Simulation summary

Task: estimate the r2SCAN+SOC result for V5WC3 [P3m1].
Answer: N(E) within ~0.2 eV of E_F 0.521 states/eV per atom

Task: estimate the PBEsol result for Cd6HgTe7 [R3m].
Answer: formation energy from the elements -0.3 eV atom⁻¹

Task: estimate the r2SCAN+rVV10 result for cubic Pd₃V [Pm3̄m] (under biaxial strain of +2.4% in the (111) plane, other dimensions fixed) (remark: not the ground state).
Answer: calculated energy band gap 0.0 eV

Task: estimate the rMS-RPBEl result for monoclinic AsPPdRb₂ [P2₁/m].
Answer: mixing energy relative to Rb₂PdP₂ and Rb₂PdAs₂ in the Cmcm structure 8.538 meV atom⁻¹

Task: estimate the HSE06 result for hexagonal dimanganese nitride [P6₃/mmc] (at 4 GPa).
Answer: calculated energy band gap 0.0 eV

Task: estimate the HSE06 result for orthorhombic ordered Ba₀.₅Sr₀.₂₅Ca₀.₂₅ [Cmm2].
Answer: calculated energy band gap 0.0 eV

Task: estimate the HSE06 result for tetragonal AgAuBaGe₂ [I4̄m2].
Answer: N(E) within ~0.2 eV of E_F 0.316 states/eV per atom

Experiment gives unstrained GeO2 (P42/mnm) a volume of 9.26 Å³/atom (diffraction).
Task: estimate the SevenNet-0 (machine-learned potential) result for GeO2 [Pna21] (-0.5% uniaxial strain along [100]).
Answer: mean atomic volume 16 A^3/atom

Q: What does PBEsol give for tetragonal PdRh₂Ti [P4/mmm] (remark: without LO-TO splitting)?
A: The maximum zone-center phonon frequency (no LO-TO splitting) is 235 cm^-1.

Q: What does PET-OMat-S (machine-learned potential) give for V2CSn MAX phase [P63/mmc]?
A: The mean atomic volume is 14 A^3/atom.

Task: estimate the PBEsol+DMFT result for orthorhombic C₃Mo₂W [Amm2].
Answer: max. long-lived d moment (PM state) 0.049 μB, instantaneous d-shell moment (maximum over sites) 1.702 μB and mass enhancement m*/m 1.043

Task: estimate the r2SCAN+D3(BJ) result for trigonal HfS₄Se₆Ti₄ [P3m1] (remark: without LO-TO splitting).
Answer: maximum zone-center phonon frequency (no LO-TO splitting) 365 cm^-1